First-principles data

Calculations on ordered GeSe₀.₇₅Te₀.₂₅ [Pm] (-0.8% uniaxial strain along [010]) with GW (G₀W₀@r2SCAN) yield a calculated energy band gap of 1.0 eV.
Calculations on Cr5Rh [P4/mmm] with GGA-PBEsol (remark: doubtful) yield a calculated energy band gap of 0.0 eV.
Calculations on C₃₈H₂₂ [P2₁/c] with DD-r2SCANH yield a calculated energy band gap of 2.4 eV.
Calculations on SrPb₄Se₄S [Immm] with LDA yield a calculated energy band gap of 0.9 eV.
Calculations on Cu₂CdSiSe₂Te₂ [C2] (on the lattice of Cu2CdSiS2Te2) with HSE yield a calculated energy band gap of 1.6 eV.
With HSE, we obtain for KMgIrCl₆ [P312] (on the lattice of RbMgIrCl6) a calculated energy band gap of 3.9 eV.
With LDA, we obtain for MnNi₄ [I4/m] a calculated energy band gap of 0.0 eV.
Calculations on LaOs₄As₁₂ [Im3̄] with optB88-vdW yield a calculated energy band gap of 0.0 eV. Experimentally, it has a band gap of 0 eV (filled skutterudite, a metal, no gap).
With r2SCAN+D3(BJ), we obtain for IrGe [P2₁/c] (on the lattice of IrSi) a calculated energy band gap of 0.0 eV. In the lab, unstrained IrGe (B13, MnP type, Pnma) shows a band gap of 0 eV (a metal, no gap).
Calculations on Mg₂Pt₄B [Cmmm] (-3% biaxial strain in the (001) plane, other dimensions held) with r²SCAN yield a calculated energy band gap of 0.0 eV.
Calculations on Zr₂TiCo₂Si₃ [Cmc2₁] (+1% biaxial strain in the (001) plane) with r²SCAN yield a calculated energy band gap of 0.0 eV.
With rev-vdW-DF2, we obtain for simple cubic elemental antimony a calculated energy band gap of 0.0 eV. Experimentally, Sb (amorphous) has a band gap of 0.1 eV.
Calculations on CsBrF₂ [R3̄m] with RS-DDH yield a calculated energy band gap of 7.5 eV.
Calculations on LiAlC [P63/mmc] with HSE06@PBE yield a calculated energy band gap of 2.7 eV.
With SCAN, we obtain for HfZrSe4 [P2/m] (on the lattice of ZrTiSe4) a calculated energy band gap of 0.3 eV.
With PBEsol+DMFT, we obtain for MgHf3Ir2NiIn2 [Amm2] a calculated energy band gap of 0.0 eV.
Calculations on Nb₃VSi₂Sn₂ [P6̄m2] with HSEsol yield a calculated energy band gap of 0.0 eV.
Calculations on niobium(IV) oxide (NbO₂) [Fm3̄m] with LDA (VWN) yield a calculated energy band gap of 0.0 eV. Measurements on NbO2 (I41/a) find a band gap of 0.88 eV.
With HSE12s, we obtain for Cd₃WN₄ [I4̄2m] a calculated energy band gap of 2.1 eV.
With MS-B86bl, we obtain for Hf₂TiSiO₈ [P2/m] (at 3 GPa) a calculated energy band gap of 2.5 eV.
Calculations on tantalum monophosphide (TaP) [I4₁md] with mBEEF yield a calculated energy band gap of 0.0 eV. As measured, it has a band gap of 0 eV (metallic, no gap).
With HSE, we obtain for aluminum orthovanadate (AlVO₄) [Cmcm] a calculated energy band gap of 4.8 eV.
With r2SCAN-L, we obtain for RhPt₃ [Pm3̄m] (-1.2% biaxial strain in the (001) plane) a calculated energy band gap of 0.0 eV.
With revTPSS, we obtain for TiNiGe [P6̄2m] (-0.8% biaxial strain in the (10-10) plane) a calculated energy band gap of 0.0 eV.
With LDA, we obtain for TiWNi₂Si₂ [P2₁/m] (at 2.5 GPa) a calculated energy band gap of 0.0 eV.
With GGA-PBEsol, we obtain for Sr2NiO3Br [P4/nmm] (on the lattice of Sr2NiO3Cl) a calculated energy band gap of 0.0 eV.
Calculations on Cu2Al3 [P-3m1] (-0.8% biaxial strain in the (10-10) plane) with MN15-L yield a calculated energy band gap of 0.0 eV.
With HSE, we obtain for Pt₃Ir₂PdNi₆ [Pmm2] (remark: doubtful: the cell isn't fully relaxed) a calculated energy band gap of 0.0 eV.
With HSE, we obtain for Cs3MoO3Cl3 [R3] a calculated energy band gap of 4.8 eV.
Calculations on C₂₀H₂₀S₂ [P1̄] with r2SCAN+D3(BJ) yield a calculated energy band gap of 2.8 eV.
Calculations on purple plague (gold dialuminide) with r2SCAN+D3(BJ) yield a calculated energy band gap of 0.0 eV. When AuAl2 (Fm-3m) is measured, the band gap is 0 eV (a metal, no gap).
Calculations on Ca6Mg2CN [P4/mmm] (at 2 GPa) with r²SCAN yield a calculated energy band gap of 0.0 eV.